DFT results

With AM05+SOC, we obtain for MnPd3 [P63/mmc, hexagonal] a total magnetic moment per atom of 1.20 μ_B/atom.
Calculations on KMnCl3 [Pm-3m] (-3% biaxial strain in the (111) plane) with HSE06 yield a total magnetic moment per atom of 0.00 μ_B/atom.
Calculations on Y2FeC [Immm, orthorhombic] (+1% biaxial strain parallel to (001)) with PBEsol yield a total magnetic moment per atom of 0.21 μ_B/atom.
With rMS-RPBEl, we obtain for Na2CdMnCl6 [R3, rhombohedral] a total magnetic moment per atom of 0.50 μ_B/atom.
With v2-sregTM, we obtain for Hf2VS2Se4 [P-3m1, trigonal] (+1.6% strain applied along the [0001] axis) a total magnetic moment per atom of 0.12 μ_B/atom.
Calculations on MoCo2Pt [I4/mmm, tetragonal] (5 GPa) with LDA yield a total magnetic moment per atom of 0.00 μ_B/atom.
Calculations on Mn2NiWO6 [R3, rhombohedral] with r2SCAN yield a total magnetic moment per atom of 0.20 μ_B/atom.
Calculations on Eu3SnZnTe5 [R3m, rhombohedral] (+3% biaxial strain parallel to (0001)) with HSE06 yield a total magnetic moment per atom of 2.10 μ_B/atom.
Calculations on VFe2Ni3 [P4/mmm] (+0.8% biaxial strain in the (001) plane) with PBEsol yield a total magnetic moment per atom of 1.04 μ_B/atom.
With LDA, we obtain for FeRh3Al2 [P4/mmm, tetragonal] (ε_biax = -2.4% in the (001) plane, all other strains zero) a total magnetic moment per atom of 0.64 μ_B/atom.
With MGGAC, we obtain for Hf3FeRh2 [P4/mmm] a total magnetic moment per atom of 0.11 μ_B/atom.
With HSE06, we obtain for langasite-type Sr3Fe3Si2SbO14 (two-up, one-down spin sequence) a total magnetic moment per atom of 0.22 μ_B/atom.
With N12, we obtain for CoSnCl6 [R-3, rhombohedral] a total magnetic moment per atom of 0.38 μ_B/atom.
Calculations on Zn2CrS4 [Ama2, orthorhombic] with HSE06 yield a total magnetic moment per atom of 0.29 μ_B/atom.
With PBEsol, we obtain for Sr2FeNbO6 [C2/m] (-1.2% uniaxial strain along [010]) (remark: not the ground state) a total magnetic moment per atom of 0.48 μ_B/atom.
With HSE06, we obtain for NiVO4 [C2/m, monoclinic] (+3% strain applied along the [010] axis) a total magnetic moment per atom of 0.17 μ_B/atom.
Calculations on SrCuBr4 [I4/mcm, tetragonal] with r2SCAN yield a total magnetic moment per atom of 0.17 μ_B/atom.
Calculations on CrPt4 [P-1] (-3.6% biaxial strain in the (100) plane, other dimensions held) with PBEsol yield a total magnetic moment per atom of 0.00 μ_B/atom.
Calculations on TiNbMo2O6 [R3] (on the lattice of TiVMo2O6) with LDA yield a total magnetic moment per atom of 0.03 μ_B/atom.
With LDA, we obtain for AlB2-type CrB2 (+1.5% biaxial strain parallel to (0001)) a total magnetic moment per atom of 0.00 μ_B/atom.
Calculations on FeNi9Zn2 [P4/mmm] (at 7.5 GPa) with PBEsol+SOC yield a total magnetic moment per atom of 0.51 μ_B/atom.
Calculations on Co2Cu5Ni5 [C2/m, monoclinic] with PBEsol yield a total magnetic moment per atom of 0.45 μ_B/atom.
With r2SCAN, we obtain for Fe4CoIn2 [R-3m] (-0.75% uniaxial strain along [0001]) a total magnetic moment per atom of 1.63 μ_B/atom.
With PBEsol+SOC, we obtain for Heusler FeCo2Ga (4.5 GPa) a total magnetic moment per atom of 1.24 μ_B/atom. Measurements on FeCo2Ga (Fm-3m) at ambient pressure find a net moment of 1.26 μB/atom.
Calculations on Nb3WFe2 [P4/mmm, tetragonal] (AFM, alternating (100) planes) with PBEsol yield a total magnetic moment per atom of 0.00 μ_B/atom.
With PBEsol+SOC, we obtain for Y2Co5P2 [P4/mmm] a total magnetic moment per atom of 0.06 μ_B/atom.
Calculations on CrTiH5 [Immm, orthorhombic] with r2SCAN yield a total magnetic moment per atom of 0.42 μ_B/atom.
With r2SCAN, we obtain for Ta3NbFe4Co4Ga4 [P-43m, cubic] (-3% biaxial strain parallel to (111)) a total magnetic moment per atom of 0.25 μ_B/atom.
Calculations on BaSrRu2O6 [Imm2, orthorhombic] (-0.75% strain applied along the [001] axis) with r2SCAN yield a total magnetic moment per atom of 0.40 μ_B/atom.
With r²SCAN+rVV10, we obtain for VNi2Te6 [C2/m, monoclinic] a total magnetic moment per atom of 0.21 μ_B/atom.
Calculations on FeSbO4 [I41md, tetragonal] (in the FeBiO4 lattice) with PBEsol yield a total magnetic moment per atom of 0.51 μ_B/atom.
With rVV10, we obtain for LaGdH2I4 [C2/m, monoclinic] a total magnetic moment per atom of 0.88 μ_B/atom.